{"compound": "AlCu2GaTe4", "space_group": "I-4", "method": "r2SCAN", "hole conductivity effective mass (directional harmonic mean) [m0]": 0.247, "largest normal-mode wavenumber at the simulation cell's Brillouin-zone center [cm-1]": 303.3, "mixing energy relative to CuAlTe2 and CuGaTe2 in the I-42d structure [meV/atom]": 0.770}
{"compound": "Br3CdI3Sn2", "space_group": "Cm", "method": "rVV10", "hole conductivity effective mass (directional harmonic mean) [m0]": 0.710, "Hill-averaged shear modulus GH [GPa]": 7.73, "E_VRH [GPa]": 20.34, "largest normal-mode wavenumber at the simulation cell's Brillouin-zone center [cm-1]": 138.8, "νH": 0.316}
{"compound": "Pb7S5Se2", "space_group": "R3m", "method": "GAM", "hole conductivity effective mass (directional harmonic mean) [m0]": 0.946}
{"compound": "CFN2Sc", "space_group": "Cmcm", "method": "LDA", "hole conductivity effective mass (directional harmonic mean) [m0]": 0.751, "Hill-averaged shear modulus GH [GPa]": 61.89, "E_VRH [GPa]": 156.0, "νH": 0.260, "aggregate compressional wave velocity VP [km s⁻¹]": 7.339}
{"compound": "AgAl2LiS4", "space_group": "I-42m", "method": "LAK", "remark": "doubtful", "hole conductivity effective mass (directional harmonic mean) [m0]": 1.470}
{"compound": "Cs2IrO6Rb", "space_group": "Fm-3m", "method": "PBEsol", "remark": "doubtful", "hole conductivity effective mass (directional harmonic mean) [m0]": 5.662}
{"compound": "CaSe6Sr", "space_group": "P-4", "method": "TASK", "hole conductivity effective mass (directional harmonic mean) [m0]": 1.214}
{"compound": "As2Cs3Cu3", "space_group": "R-3m", "method": "LDA", "hole conductivity effective mass (directional harmonic mean) [m0]": 0.927}
{"compound": "WMo2S5Se", "space_group": "P3m1", "method": "rVV10", "hole conductivity effective mass (directional harmonic mean) [m0]": 0.898, "Hill-averaged shear modulus GH [GPa]": 36.09, "E_VRH [GPa]": 89.42, "elastic stiffness coefficient c11 [GPa]": 205.9, "elastic stiffness coefficient c12 [GPa]": 52.62}
{"compound": "CdPb2Sn2Te5", "space_group": "P3m1", "method": "PBEsol", "hole conductivity effective mass (directional harmonic mean) [m0]": 0.435, "Hill-averaged shear modulus GH [GPa]": 17.13, "E_VRH [GPa]": 44.85, "νH": 0.309, "aggregate compressional wave velocity VP [km s⁻¹]": 2.967}
{"compound": "Cd2Hg2ZnSe5", "space_group": "Cm", "method": "r2SCAN", "hole conductivity effective mass (directional harmonic mean) [m0]": 0.118}
{"compound": "NaLiSe", "space_group": "P4/nmm", "method": "LDA", "remark": "doubtful", "hole conductivity effective mass (directional harmonic mean) [m0]": 0.546}
{"compound": "KLiO", "space_group": "P4/nmm", "method": "LDA", "remark": "doubtful", "hole conductivity effective mass (directional harmonic mean) [m0]": 1.984}
{"compound": "Pb3Te4Zn", "space_group": "R3m", "method": "optPBE-vdW", "hole conductivity effective mass (directional harmonic mean) [m0]": 0.456}
{"compound": "Ag2AsBiSc4Se4", "space_group": "C222", "method": "r2SCAN", "remark": "doubtful", "hole conductivity effective mass (directional harmonic mean) [m0]": 1.643}
{"compound": "BeCd4S5", "space_group": "I-4m2", "method": "PBEsol+U", "hole conductivity effective mass (directional harmonic mean) [m0]": 0.336}
{"compound": "kesterite-type Cu2GeMnS4", "method": "r2SCAN", "hole conductivity effective mass (directional harmonic mean) [m0]": 0.675, "largest normal-mode wavenumber at the simulation cell's Brillouin-zone center [cm-1]": 383.3, "largest atomic spin magnetic moment [μB]": 4.261, "measured": "Cu2GeMnS4 (Pmn21): ordered moment 4.3 μB (for Mn, neutron diffraction)"}
{"compound": "AuCs2CuSe2", "space_group": "C2/m", "method": "PBEsol", "remark": "doubtful", "hole conductivity effective mass (directional harmonic mean) [m0]": 0.379}
{"compound": "Au3NbTe4", "space_group": "P-43m", "method": "mBJ", "hole conductivity effective mass (directional harmonic mean) [m0]": 0.352}
{"compound": "Cd2Mg2SSe3", "space_group": "Pmm2", "method": "PBEsol", "hole conductivity effective mass (directional harmonic mean) [m0]": 0.545, "Hill-averaged shear modulus GH [GPa]": 38.66, "E_VRH [GPa]": 98.12, "largest normal-mode wavenumber at the simulation cell's Brillouin-zone center [cm-1]": 253.9, "mixing energy relative to MgCdS2 and MgCdSe2 in the Pmmn structure [meV/atom]": 5.053, "νH": 0.269}
{"compound": "HgS5SeZn5", "space_group": "P3m1", "method": "PBEsol", "hole conductivity effective mass (directional harmonic mean) [m0]": 0.376, "Hill-averaged shear modulus GH [GPa]": 28.94, "E_VRH [GPa]": 76.53, "elastic stiffness coefficient c11 [GPa]": 109.9, "elastic stiffness coefficient c12 [GPa]": 54.13}
{"compound": "BiGaPt2Zr2", "space_group": "I-42d", "method": "PBEsol", "hole conductivity effective mass (directional harmonic mean) [m0]": 0.506, "Hill-averaged shear modulus GH [GPa]": 57.67, "E_VRH [GPa]": 151.9, "elastic stiffness coefficient c11 [GPa]": 201.7, "elastic stiffness coefficient c12 [GPa]": 107.6}
{"compound": "O6SeSnSr", "space_group": "P312", "method": "HSE06", "remark": "doubtful", "hole conductivity effective mass (directional harmonic mean) [m0]": 5.305}
{"compound": "As4CaPb2Zn", "space_group": "I-4", "method": "HSE06", "remark": "doubtful: the gap is so narrow that the bands may be inverted", "hole conductivity effective mass (directional harmonic mean) [m0]": 0.085}
{"compound": "BaInLiSb2", "space_group": "I-4m2", "method": "MGGAC", "hole conductivity effective mass (directional harmonic mean) [m0]": 0.186}
{"compound": "Ga4Sb2SeSn", "space_group": "I-42m", "method": "mTASK", "hole conductivity effective mass (directional harmonic mean) [m0]": 0.085}
{"compound": "Al3Ga2N5", "space_group": "Imm2", "method": "LDA", "remark": "doubtful", "hole conductivity effective mass (directional harmonic mean) [m0]": 0.810}
{"compound": "CoS4Sb", "space_group": "C2/m", "method": "LMBJ", "hole conductivity effective mass (directional harmonic mean) [m0]": 0.776}
{"compound": "AsInSr", "space_group": "P3m1", "method": "PBEsol", "hole conductivity effective mass (directional harmonic mean) [m0]": 0.273, "Hill-averaged shear modulus GH [GPa]": 21.92, "E_VRH [GPa]": 55.35, "elastic stiffness coefficient c11 [GPa]": 76.26, "elastic stiffness coefficient c12 [GPa]": 23.18}
{"compound": "BeF4H4Mg3", "space_group": "C2", "method": "r2SCAN+D3(BJ)-ATM", "remark": "doubtful", "hole conductivity effective mass (directional harmonic mean) [m0]": 3.057}
{"compound": "AgGa2LiS4", "space_group": "I-42m", "method": "PBEsol", "remark": "doubtful", "hole conductivity effective mass (directional harmonic mean) [m0]": 0.861}
{"compound": "As2CaCs2Mg", "space_group": "P-4m2", "method": "r2SCAN+rVV10", "remark": "doubtful", "hole conductivity effective mass (directional harmonic mean) [m0]": 1.853}